BiCd6Ba2Sb in Amm2, #38 was studied in PET-OMat-S (machine-learned potential), where its lowest optical-branch frequency at the BZ center (negative for an imaginary mode) equals 30.17 cm⁻¹. Within GGA-PBEsol, In4PAs3 in P-4m2, #115 is found to have a lowest optical-branch frequency at the BZ center (negative for an imaginary mode) of 46.45 cm⁻¹, a κl,avg (300 K) of 21.91 W/(m·K), an in-plane (⊥ c) lattice thermal conductivity at room temperature of 22.98 W/(m·K), a c-axis phonon thermal conductivity κph at room temperature of 19.79 W/(m·K) and an isotopically pure lattice thermal conductivity κ_pure at room temperature, averaged over x, y and z of 21.95 W/(m·K). Within GGA-PBEsol, ZnPtZr in Cmcm, #63 is found to have a lowest optical-branch frequency at the BZ center (negative for an imaginary mode) of 73.27 cm⁻¹, a λe-ph of 0.724 and an electron mean free path at room temperature of 4.145 nm. Zr2Pt2AlSb in I-42d (on the lattice of Zr2Ni2AlSb) was studied in GGA-PBEsol, where its lowest optical-branch frequency at the BZ center (negative for an imaginary mode) equals 112.1 cm⁻¹. Within GGA-PBEsol, TiHfGeSi3 in C2, #5 is found to have a lowest optical-branch frequency at the BZ center (negative for an imaginary mode) of 127.8 cm⁻¹, a λe-ph of 0.322 and an electron mean free path at room temperature of 11.07 nm. InPt2Si2 in C2/m was studied in rev-vdW-DF2, where its lowest optical-branch frequency at the BZ center (negative for an imaginary mode) equals 63.88 cm⁻¹. Zn2STe in R3m was studied in GGA-PBEsol, where its lowest optical-branch frequency at the BZ center (negative for an imaginary mode) equals 51.49 cm⁻¹, its κl,avg (300 K) equals 9.926 W/(m·K), its in-plane (⊥ c) lattice thermal conductivity at room temperature equals 10.30 W/(m·K), its c-axis phonon thermal conductivity κph at room temperature equals 9.180 W/(m·K) and its isotopically pure lattice thermal conductivity κ_pure at room temperature, averaged over x, y and z equals 10.35 W/(m·K). Sc3Cu3SeS5 in P31m, #157 was studied in r²SCAN, where its lowest optical-branch frequency at the BZ center (negative for an imaginary mode) equals 38.67 cm⁻¹. PbZnCu2Se4 in I-42m, #121 was studied in r²SCAN, where its lowest optical-branch frequency at the BZ center (negative for an imaginary mode) equals 55.91 cm⁻¹. SnPtSr in P4/nmm, #129 was studied in HSE, where its lowest optical-branch frequency at the BZ center (negative for an imaginary mode) equals -43.68 cm⁻¹. Within r2SCAN+D3(BJ), 1T-SnSe2 in P-3m1 (at 2 GPa) is found to have a lowest optical-branch frequency at the BZ center (negative for an imaginary mode) of 132.5 cm⁻¹, a κl,avg (300 K) of 7.518 W/(m·K), an in-plane (⊥ c) lattice thermal conductivity at room temperature of 10.03 W/(m·K) and an isotopically pure lattice thermal conductivity κ_pure at room temperature, averaged over x, y and z of 7.688 W/(m·K). In experiments on SnSe2 (P-3m1) at ambient pressure, the thermal conductivity is 6.9 W/(m K) (single crystal, in the basal plane, 300 K, laser flash). Within optPBE-vdW, GaSrSi in Pmmm, #47 is found to have a lowest optical-branch frequency at the BZ center (negative for an imaginary mode) of -37.65 cm⁻¹. Within rVV10, MoSnS2Se2 in P-6m2, #187 is found to have a lowest optical-branch frequency at the BZ center (negative for an imaginary mode) of -40.62 cm⁻¹. Ga2O3 in P63/mmc was studied in GGA-PBEsol, where its lowest optical-branch frequency at the BZ center (negative for an imaginary mode) equals 91.72 cm⁻¹, its κl,avg (300 K) equals 6.606 W/(m·K), its in-plane (⊥ c) lattice thermal conductivity at room temperature equals 6.488 W/(m·K), its c-axis phonon thermal conductivity κph at room temperature equals 6.844 W/(m·K) and its isotopically pure lattice thermal conductivity κ_pure at room temperature, averaged over x, y and z equals 6.637 W/(m·K). In the lab, Ga2O3 (β, C2/m) shows a thermal conductivity of 0.2 W/(cm K), or 20 W/(m K) and a thermal conductivity of 21 W/(m K). Ru3Zr2Hf in P4/mmm, #123 (-1.5% uniaxial strain along [001]) was studied in HSE, where its lowest optical-branch frequency at the BZ center (negative for an imaginary mode) equals 86.00 cm⁻¹. Se (selenium) in P3_121, #152 (+1.5% shear strain between [11-20] and [0001]) was studied in rev-vdW-DF2, where its lowest optical-branch frequency at the BZ center (negative for an imaginary mode) equals 121.5 cm⁻¹. Within HSE, Ti2Nb2GeSi in P4mm, #99 is found to have a lowest optical-branch frequency at the BZ center (negative for an imaginary mode) of 90.66 cm⁻¹. BiPtTe in Pmn2_1, #31 (+2.4% uniaxial strain along [001], other dimensions held) was studied in GGA-PBEsol, where its lowest optical-branch frequency at the BZ center (negative for an imaginary mode) equals 51.43 cm⁻¹. Within SevenNet-l3i5 (machine-learned potential), Zn4SSe2Te in R3m, #160 (remark: doubtful: this method may have relaxed the cell to another structure than the given one) is found to have a lowest optical-branch frequency at the BZ center (negative for an imaginary mode) of -43.97 cm⁻¹. Within HSEsol, ReCaF6 in R-3, #148 (+2% biaxial strain in the (11-20) plane, other dimensions held) is found to have a lowest optical-branch frequency at the BZ center (negative for an imaginary mode) of 42.33 cm⁻¹. CdPb6STe6 in R3m, #160 (-1.5% biaxial strain in the (0001) plane) was studied in HSE, where its lowest optical-branch frequency at the BZ center (negative for an imaginary mode) equals 20.16 cm⁻¹. PtRhCu6 in P4/mmm was studied in MACE-MPA-0 (machine-learned potential), where its lowest optical-branch frequency at the BZ center (negative for an imaginary mode) equals 92.46 cm⁻¹. Within DFT-LDA, Ga3InP3Sb in P3m1, #156 is found to have a lowest optical-branch frequency at the BZ center (negative for an imaginary mode) of 42.94 cm⁻¹. Within BEEF-vdW, Sr2ScNbO6 in Fm-3m is found to have a lowest optical-branch frequency at the BZ center (negative for an imaginary mode) of -140.7 cm⁻¹. Within HSE, NbIrTiAl in F-43m (remark: not the ground state) is found to have a lowest optical-branch frequency at the BZ center (negative for an imaginary mode) of 170.1 cm⁻¹. Ga3InP4 in R3m, #160 (on the lattice of InGa3As4) was studied in r²SCAN, where its lowest optical-branch frequency at the BZ center (negative for an imaginary mode) equals 57.28 cm⁻¹. Within HSE, Sc3As2Bi in P-3m1, #164 is found to have a lowest optical-branch frequency at the BZ center (negative for an imaginary mode) of 90.38 cm⁻¹. Within SevenNet-l3i5+D3(BJ) (machine-learned potential), ZnLiNO4 in I-4, #82 is found to have a lowest optical-branch frequency at the BZ center (negative for an imaginary mode) of 128.6 cm⁻¹. CaAgSb in P63mc was studied in r²SCAN, where its lowest optical-branch frequency at the BZ center (negative for an imaginary mode) equals 63.03 cm⁻¹. Cd2Mn2SeTe3 in P3m1 (on the lattice of Cd2Zn2SeTe3) was studied in PET-OMat-S (machine-learned potential), where its lowest optical-branch frequency at the BZ center (negative for an imaginary mode) equals 21.54 cm⁻¹. Within HSE, ZnLu2Mg in P4/mmm, #123 is found to have a lowest optical-branch frequency at the BZ center (negative for an imaginary mode) of 78.28 cm⁻¹. Within GGA-PBEsol, Ga2CuLiSe4 in I-42m, #121 (+0.5% uniaxial strain along [100]) is found to have a lowest optical-branch frequency at the BZ center (negative for an imaginary mode) of 66.22 cm⁻¹.